DFT results

ordered In0.5Al0.5N (010) surface in Pna21, No. 33, 10.0 Å film by r²SCAN → ionization energy 5.66 eV
Zr3SiO8 in Cmmm, No. 65, Bi on the Zr site (site 2 of 2), 1 in 6 by GGA-PBE → computed largest eigenvalue gap in the neighborhood of the Fermi level 1.808 eV, computed electronic gap between occupied and empty levels 0.000 eV
InS in P63/mmc, No. 194, atomically thin sheet, 3 layers by PBE+D3(BJ) → cleaving energy 0.29 J/m²
MoGeSi (100) surface in I4mm, No. 107, 8.1 Å film by GGA-PBEsol → surface energy per unit area 2.55 J/m²
SrBi3 (111) surface in Pm-3m, No. 221, 11.5 Å film by GGA-PBEsol → computed energy gap 0.00 eV [experiment: bulk SrBi3 (L1_2, Pm-3m): band gap 0 eV (a metal, no gap)]
TiSnSSe3 in Pm, No. 6, Sc on the Ti site, 25% Sc by r2SCAN+D3(BJ) → a-axis lattice constant 5.931 Å, unit cell dimension b 3.679 Å, c-axis lattice parameter 6.542 Å, ⟨d_NN⟩ (dopant site, 6-fold coordination) 2.669 Å, atomic volume change ΔΩ/Ω_0 0.254 %
Ba2SrSc2S6 in I4mm, No. 107 by PET-MAD-S 1.6 (machine-learned potential) → V/N 27.2 Å3/atom
InAl4P3As2 in R3m, No. 160 by GGA-PBE → a-axis lattice constant 4.018 Å, c-axis lattice parameter 49.27 Å, ρ 3.365 g/cm^3, mean nearest-neighbor separation 2.426 Å, shortest interatomic distance 2.367 Å
In2GaAl2As5 (11-20) surface in R3m, No. 160, 8.3 Å film by GGA-PBEsol → ionization energy 5.15 eV
Ge3C in P63mc by r2SCAN+rVV10 → electronic density of states near the Fermi level (within about 0.2 eV) 0.151 states/eV per atom
rhombohedral double perovskite Ba2BiTaO6, K on the Ba site, 1 in 6 by LDA → computed largest eigenvalue gap in the neighborhood of the Fermi level 2.489 eV, computed electronic gap between occupied and empty levels 0.000 eV [experiment: Ba2BiTaO6 (R-3): band gap 3.2 eV (film, 40 nm, optical absorption)]
Mo2CrWB16 in P-1, No. 2 by GGA-PBE (remark: doubtful: it includes the strain energy of another functional's geometry) → E_f -0.20 eV per atom
AuScSSe in P3m1, No. 156, atomically thin sheet, 3 layers by vdW-DF-cx (remark: doubtful) → WF 5.16 eV
ordered Cd0.375Zn0.625S in Pm, No. 6 by LDA → hole eff. mass (directional harmonic avg.) 0.400 m_e
TaW2ReSe8 in Pmm2, V substituting for W (site 1 of 2), 1 in 4 by GGA-PBE (remark: doubtful: it includes the strain energy of another functional's geometry) → ΔE_sub -0.62 eV
rock-salt ScN in Fm-3m by GGA-PBE → bulk modulus B 199 GPa [experiment: bulk modulus 221 GPa (powder, synchrotron XRD in a diamond anvil cell to 53.9 GPa)]